{"formula": "In4GeSb2Se", "sg": "I-42m", "xc": "r²SCAN", "atomic volume [Å³/atom]": 32.5}
{"formula": "LiMgPtBi", "sg": "F-43m", "xc": "r²SCAN", "atomic volume [Å³/atom]": 18.4}
{"formula": "ordered LiSn0.5Ge0.5Se0.5S1.5", "sg": "Cm", "xc": "r²SCAN", "atomic volume [Å³/atom]": 22.6}
{"formula": "Nb3VAu4", "sg": "I4/mmm", "xc": "PBEsol", "atomic volume [Å³/atom]": 16.5}
{"formula": "ZnFr2F4", "sg": "I4/mmm", "xc": "PBEsol", "atomic volume [Å³/atom]": 19.6}
{"formula": "ordered Hf0.25Zr0.75Zn", "sg": "Im-3m", "xc": "LDA", "atomic volume [Å³/atom]": 17.2}
{"formula": "BeMgSrN2", "sg": "I4mm", "xc": "HSE06", "atomic volume [Å³/atom]": 14.5}
{"formula": "TlSrClBr2", "sg": "P21/m", "xc": "PBEsol", "atomic volume [Å³/atom]": 33.6}
{"formula": "Ag2HgPbS2TeSe", "sg": "P1", "xc": "HSE06", "atomic volume [Å³/atom]": 28.5}
{"formula": "germanium telluride", "sg": "Cmcm", "xc": "rVV10", "atomic volume [Å³/atom]": 32.1, "experimental value": "GeTe (Fm-3m): volume = 27.16 Å³/atom (diffraction)"}
{"formula": "Si5C", "sg": "P-6m2", "xc": "HSE06", "atomic volume [Å³/atom]": 16.6}
{"formula": "Pb3Sn3Se2Te4", "sg": "C2/m", "case": "+3% biaxial strain in the (010) plane", "xc": "PBEsol", "atomic volume [Å³/atom]": 31.8}
{"formula": "EuScZn4", "sg": "Pmmm", "xc": "PET-OMat-S (machine-learned potential)", "atomic volume [Å³/atom]": 19.8}
{"formula": "CuNiTe", "sg": "F-43m", "case": "under an applied pressure of 15 GPa", "xc": "TM", "atomic volume [Å³/atom]": 14.6}
{"formula": "InYS3", "sg": "R3c", "xc": "BEEF-vdW", "atomic volume [Å³/atom]": 24.6}
{"formula": "CuAu5", "sg": "P-62m", "xc": "PET-MAD-S 1.6 (machine-learned potential)", "atomic volume [Å³/atom]": 16.9}